First-principles data

| Crystal | Space group | Case | observed | Method | Remark | Result |
|---|---|---|---|---|---|---|
| orthorhombic lanthanum orthotantalate(110) surface | - | t$_{film}$ = 11.4 Å | - | GAM | - | VBM depth below vacuum 5.63 eV |
| Ge6Si5C | Pm | - | - | GGA-PBEsol | - | DOS within ~0.4 eV of E$_F$ 0.085 states/eV per atom |
| Ta2CS2 | - | neutral C vacancy in a sheet, 35-atom cell | - | r²SCAN | - | workfunction 5.53 eV |
| Ni$_3$Co$_2$As$_2$ | - | (010)-oriented film, slab thickness of about 11 Å, indexed in the ordered cell, Co atoms nearest the surface replaced with Ru | - | HSE | doubtful: the cells may be in different spin or electronic states, so their differences needn't come from the stated change | workfunction 4.36 eV |
| ordered Cs$_{0.25}$Rb$_{0.75}$BrF | Amm2, No. 38 | - | - | GGA-PBEsol | - | ΔH$_f$ -1.89 eV atom⁻¹ |
| HfSi2C3 | P3m1 | - | - | HSE | - | calculated maximum gap around the Fermi energy 1.726 eV; calculated highest occupied to lowest unoccupied eigenvalue gap 1.726 eV |
| AuSrP(010) surface | Cmc2$_1$, No. 36 | t$_{film}$ = 11.5 Å | - | MS1 | - | VBM depth below vacuum 3.92 eV |
| InLaMgSr | - | (110)-oriented film, thickness ~14 Å, Cd replacing the outermost In atoms | - | HSE | - | DOS within ~0.2 eV of E$_F$ 0.764 states/eV per atom |
| ordered Cd$_{0.2}$Zn$_{0.8}$Se$_{0.4}$Te$_{0.6}$ | Cm, No. 8 | neutral $\mathrm{V_{Se}}$ (next to 1 Cd and 3 Zn), 30-atom simulation cell | - | HSE | - | calculated maximum gap around the Fermi energy 2.192 eV; calculated highest occupied to lowest unoccupied eigenvalue gap 2.192 eV |
| ordered Y$_2$CoNi$_3$Si$_{0.5}$Ge$_{3.5}$ | I-42m, No. 121 | - | - | PET-OMat-S (machine-learned potential) | - | compression modulus 122 GPa |
| PtCaGe | P2$_1$3, No. 198 | - | PtCaGe (Pnma): volume = 19.59 Å³/atom (diffraction) | HSE | - | average volume per atom 22.6 Å^3/atom |
| TaWSe3Te | P3m1 | neutral Te-on-W antisite (next to 6 Se), 36-atom cell | - | r2SCAN+rVV10 | doubtful: the cells may differ in a second way, such as a distortion that only some of them made, so their differences needn't come from the stated change | DOS within ~0.4 eV of E$_F$ 0.398 states/eV per atom |
| ordered MoS$_{1.5}$Te$_{0.5}$ | C2/m, No. 12 | two-dimensional crystal, layer count 2 | - | HSE06+D3 | - | mean nearest-neighbor separation 2.432 Å; z$_{max}$ − z$_{min}$ of the atomic positions 10.16 Å; average spacing between adjacent layers 6.929 Å |
| Mg2Cd3Te5 | R3m | (11-20) surface, 6.9 Å film | Cd0.6Mg0.4Te (alloy, F-43m): band gap = 2.35 eV (film, 5 K) | HSE | - | calculated band gap E$_g$ 2.58 eV |
| PtMo$_2$Nb(110) surface | Ama2, No. 40 | t$_{film}$ = 6.1 Å | - | HSE | doubtful: it includes the strain energy of another functional's geometry | E$_{surf}$ 2.85 J/m² |
| TlFrCl$_3$(110) surface | Fm-3m, No. 225 | t$_{film}$ = 11.7 Å | - | r²SCAN | - | E$_{surf}$ 0.15 J/m² |
| SnPbMg$_2$S$_4$ | P2/m, No. 10 | neutral $\mathrm{Sn_{i}}$, 32-atom host supercell, chemical potentials taken from the elemental phases | - | DFT-LDA | doubtful: it includes the strain energy of another functional's geometry | energy of formation 2.66 eV |
| AlGaZnSc | Pmmm, No. 47 | neutral $\mathrm{C_{i}}$, 32-atom simulation cell | - | GGA-PBEsol | - | DOS within ~0.4 eV of E$_F$ 0.312 states/eV per atom |
| Ac2SiBr2 | P-3m1 | sheet, 2 layers | - | HSE06+D3(BJ) | - | calculated band gap E$_g$ 0.91 eV |
| IrAuSn4 | - | (101) film, about 11 Å thick ({111} on the underlying cubic axes), with Pb for the outermost Sn | - | DFT-LDA | - | DOS within ~0.2 eV of E$_F$ 0.413 states/eV per atom |
| PdSrSb(100) surface | I4$_1$md, No. 109 | t$_{film}$ = 6.7 Å | - | GGA-PBEsol | - | E$_{surf}$ 0.98 J/m² |
| CsSnSb | C2/m | neutral Sb vacancy, 36-atom cell, from the pure elements | - | HSE | doubtful: it includes the strain energy of another functional's geometry | energy of formation 0.94 eV |
| Al$_5$Co$_2$ | P6$_3$/mmc, No. 194 | $\mathrm{Sn_{Co}}$ (12-fold site), substitution level 1/8 | - | AM05 | doubtful: it includes the strain energy of another functional's geometry | energy of substitution 4.11 eV |
| ordered ScAs$_{0.25}$Sb$_{0.75}$ | Cmmm, No. 65 | $\mathrm{Bi_{As}}$, substitution level 1/4 | - | HSE12 | - | DOS within ~0.4 eV of E$_F$ 0.106 states/eV per atom |